First-principles data

## In₂GaAlO₆ (space group P-6m2, #187), neutral vacant In site, 30-atom cell
SCAN results
calculated widest band gap in the vicinity of the Fermi level: 2.488 eV
calculated energy gap between occupied and unoccupied states: 0.000 eV

## Cd₃HgTe₄ (space group Pm, #6), neutral Cd-on-Hg antisite defect, 32-atom cell
PBE0@PBE results
calculated widest band gap in the vicinity of the Fermi level: 1.964 eV
calculated energy gap between occupied and unoccupied states: 1.964 eV
measured: Cd0.75Hg0.25Te (alloy, F-43m): optical gap 1.15 eV (film, electrodeposited as x = 0.72, annealed at 300 C with Hg loss, optical absorption)

## Ge₃Si₇ (space group P1, #1), Sb substituting for Ge (site 3 of 3), 1 in 9
GGA-PBE results
remark: doubtful: the k-points may have missed a band edge, or a crossing of bands
calculated widest band gap in the vicinity of the Fermi level: 0.481 eV
calculated energy gap between occupied and unoccupied states: 0.000 eV
measured: Si0.70Ge0.30 (alloy, amorphous): optical gap 1.5 eV (film, hydrogenated (a-Si1-xGex:H))

## Ge₃Si₃N₈ (space group Imm2, #44), B substituting for Ge (6-fold site), 1 in 6
mBJ results
calculated widest band gap in the vicinity of the Fermi level: 2.322 eV
calculated energy gap between occupied and unoccupied states: 0.000 eV

## sodium yttrium sulfide (space group R-3m, #166), neutral vacant Y site, 28-atom cell
LDA results
remark: doubtful: the moment doesn't fit the electron count, so bands are partly filled on this k-mesh
calculated widest band gap in the vicinity of the Fermi level: 2.275 eV
calculated energy gap between occupied and unoccupied states: 0.000 eV
measured: NaYS2 (R-3m): band gap 4.01 eV (doped, band edge in photoluminescence excitation)

## Pb₃S₂Se (space group I4/mmm, #139), neutral vacant Pb site (next to 5 S and 1 Se), 30-atom cell
GGA-PBEsol results
calculated widest band gap in the vicinity of the Fermi level: 0.691 eV
calculated energy gap between occupied and unoccupied states: 0.000 eV

## InGaAlP₃ (space group Imm2, #44), neutral native Al interstitial, 30-atom cell
GGA-PBEsol results
calculated widest band gap in the vicinity of the Fermi level: 1.083 eV
calculated energy gap between occupied and unoccupied states: 0.000 eV

## Sn₄Ge₂Se₃Te₃ (space group Pm, #6)
GGA-PBE results
calculated widest band gap in the vicinity of the Fermi level: 0.318 eV
calculated energy gap between occupied and unoccupied states: 0.318 eV

## Th₂SiGeO₈ (space group I-4m2, #119)
r2SCAN+D3(BJ) results
calculated widest band gap in the vicinity of the Fermi level: 5.152 eV
calculated energy gap between occupied and unoccupied states: 5.152 eV

## SrZn2P2 (space group P-3m1), Au substituting for Zn, 1 in 12
r²SCAN results
calculated widest band gap in the vicinity of the Fermi level: 0.883 eV
calculated energy gap between occupied and unoccupied states: 0.000 eV
measured: undoped SrZn2P2 (P-3m1): band gap 1.7 eV (powder, diffuse reflectance)

## SnGeSe₂ (space group Pmn2₁, #31), Br substituting for Se (next to 3 Ge), 1 in 16
rVV10 results
calculated widest band gap in the vicinity of the Fermi level: 0.513 eV
calculated energy gap between occupied and unoccupied states: 0.000 eV

## TiPN₃ (space group C2/c, #15)
GGA-PBEsol results
calculated widest band gap in the vicinity of the Fermi level: 0.525 eV
calculated energy gap between occupied and unoccupied states: 0.525 eV

## SnPtS₄ (space group P2/m, #10), As substituting for S (next to 1 Pt and 2 Sn), under -2.25% of biaxial strain in the (001) plane ({10-10} on the underlying hexagonal axes), 6.25% As
r2SCAN+rVV10 results
calculated widest band gap in the vicinity of the Fermi level: 0.471 eV
calculated energy gap between occupied and unoccupied states: 0.000 eV

## Si₂CO₆ (space group C2, #5)
LDA results
calculated widest band gap in the vicinity of the Fermi level: 6.352 eV
calculated energy gap between occupied and unoccupied states: 6.352 eV

## marcasite-type osmium diphosphide
GGA-PBEsol results
calculated widest band gap in the vicinity of the Fermi level: 0.785 eV
calculated energy gap between occupied and unoccupied states: 0.785 eV
measured: optical gap 1.2 eV (ceramic, 298 K, diffuse reflectance)

## Mo2S2SeTe (space group P3m1)
GGA-PBEsol results
calculated widest band gap in the vicinity of the Fermi level: 0.351 eV
calculated energy gap between occupied and unoccupied states: 0.351 eV